DFT results

Within DFT-r2SCAN, rhombohedral Al₄Ag₃Ta₄C₂ (R3m) is found to have a density of 9.86 g/cm³, an energy above competing phases of 42 meV/atom, a cohesive energy of 5.76 eV/atom and a states at Fermi level of 0.21 per eV per atom.

Hg2ZnMnTe4 (I-42m) (face: (0 0 1)) was studied in r2SCAN+rVV10, where its share of the equilibrium shape on {001} equals 19 %.

Within optB86b-vdW, monoclinic MgLi₅NaTe₄ (C2/c) is found to have a volume of 26 Å³/atom.

Within r2SCAN+rVV10, tetragonal Be₃BaNaAs₃ (P4/nmm) is found to have a bulk modulus of 60 GPa.

triclinic In₈ZrRuB₁₀O₃₀ (P-1) was studied in DFT-r2SCAN, where its shear modulus equals 77 GPa and its Young's modulus equals 203 GPa.

monoclinic ordered Mg₀.₂₅Zn₀.₇₅AlBO₄ (Pm) was studied in DFT-HSE06, where its calculated least direct gap equals 6.63 eV.

a (11-20)-oriented rhombohedral Ti₃Te₂O₁₂ surface (R-3) was studied in DFT-r2SCAN, where its surface energy equals 0.9 J/m2.

Within DFT-r2SCAN, tetragonal PbC₂O₆ (I-42d) is found to have a volume of 16 Å³/atom.

Within r2SCAN+U+rVV10, a (110)-oriented orthorhombic ReMoTlO₇ surface (Cmc2₁) (remark: perhaps lowered by a distortion) is found to have a surface energy of 0.5 J/m2.

Within DFT-r2SCAN, the (110) surface of Ca2Sb2O7 (Fd-3m) (remark: may be polar) is found to have a surface energy of 1.7 J/m2.

Within DFT-HSE06, TaV13S26 (P-3) is found to have a calculated band gap of 0.0 eV.

Within DFT-r2SCAN, the neutral Ga vacancy in trigonal ordered In₀.₅Ga₀.₅N (P3m1) (at the Ga-rich extreme) is found to have a formation energy of 5.6 eV.

Within r2SCAN+D4, rhombohedral Bi₂Ge₃Te₆ (R-3m) is found to have a shear modulus of 24 GPa and a Young's modulus of 59 GPa.

Within DFT-r2SCAN, a neutral O vacancy in Cu13Ta6Nb6O36 (C2/m) is found to have a change of the net moment by a vacancy of 0.02 μB.

hexagonal ordered Mn₂Ga₀.₅Al₀.₅C (P-6m2) was studied in DFT-r2SCAN, where its volume equals 11 Å³/atom.

Within DFT-HSE06, RbZn4As3 (P4/mmm) is found to have a calculated least direct gap of 0.72 eV and a calculated band gap with spin-orbit coupling of 0.61 eV. Measurements on it find a band gap of 0.58 eV (polycrystal, Arrhenius fit of intrinsic resistivity above 595 K).